CuMnF₄ (space group C2/m) / DFT (r2SCAN) / density 4.42 g/cm³ / energy above competing phases -17 meV/atom / cohesive energy 4.15 eV/atom
YPb₃(111) slab (space group Pm-3m) / DFT (r2SCAN) / work function 3.78 eV
tetragonal spinel zinc manganese oxide / r2SCAN+U+rVV10 / formation energy -1.97 eV per atom [observed: formation enthalpy -1337 kJ/mol (hetaerolite, 298.15 K)]
SrCrO₄ (strontium chromate(VI)) (space group P6₂22) / PBEsol, quasi-harmonic to first order / mean linear thermal expansion at 300 K by PBEsol 8.4 10⁻⁶/K / mean linear thermal expansion from 300 to 1000 K by PBEsol 9.4 10⁻⁶/K / mean Grüneisen parameter at 300 K by PBEsol 0.72
NaCa₂TiO₄ (space group C2/c) / DFT (r2SCAN) / formation energy -2.90 eV per atom
LaAgO₂ (space group Pnnm) / r2SCANh / calculated band gap 3.09 eV
Na2S (space group P63/mmc) / hybrid DFT (HSE06) / net magnetic moment 0.00 μB per atom
HgPdF₄ (space group P4/mbm) / DFT (r2SCAN) / volume 13.8 Å³ per atom
Mn3FeSb4 (space group P-3m1) / DFT (r2SCAN) / volume 21.1 Å³ per atom
NiCrS₂Cl (space group Pnma) / DFT (r2SCAN) / calculated least direct gap 0.80 eV
TlF (space group Cmcm) / DFT (PBE) / volume 23.7 Å³ per atom [observed: TlF (Pma2): volume 21.63 Å³/atom (diffraction)]
IrBS3 (space group C2/c) / DFT (r2SCAN) / density 6.58 g/cm³ / energy above competing phases 125 meV/atom / cohesive energy 4.81 eV/atom
NiO₂ (nickel(IV) oxide) (space group Pnnm) / DFT (r2SCAN) / calculated band gap 0.64 eV
Ba₄AgCu₂FeO₈ (space group P4₂/mmc) / r2SCAN+U / largest atomic moment 3.88 μB / magnetisation 0.00 T / lead of parallel spins over the best other order -70 meV per magnetic atom
LiCrTcO4 (space group Cmc21) / r2SCAN+U / calculated band gap 1.57 eV
ScCoH₃ (space group Cmcm) / DFT (r2SCAN) / bulk modulus 120 GPa
Tl₂LaBr₅ (space group Pnma) / r2SCAN+rVV10 / net magnetic moment 0.00 μB per atom
Zr₂C (dizirconium carbide) (space group Pa-3) / DFT (PBE) / formation energy -0.32 eV per atom
MnO3Cl (space group Cmc21) / r2SCAN+rVV10 / density 2.80 g/cm³ / energy above competing phases 334 meV/atom / cohesive energy 3.63 eV/atom
CoS₂O₇ (space group C2) / PBEsol+U+V (U and V by linear response) / largest moment of an atom by PBEsol+U+V 2.65 μB
cubic Cs₂AgCrCl₆ / r2SCAN+U+rVV10 / net magnetic moment 0.00 μB per atom
FePO₄ (ferric orthophosphate) (space group Cc) / r2SCAN+U / formation energy -2.17 eV per atom [observed: FePO4 (heterosite, Pnma): formation enthalpy -299.6 kcal/mol]
Cs₂CrO₄ (dicesium chromate) (space group Cmc2₁) / DFT (r2SCAN) / mass that the first step gives off as O2 3.5 %
LiSc₂SbO₆ (space group P2₁/c) / hybrid DFT (HSE06) / calculated least direct gap 5.67 eV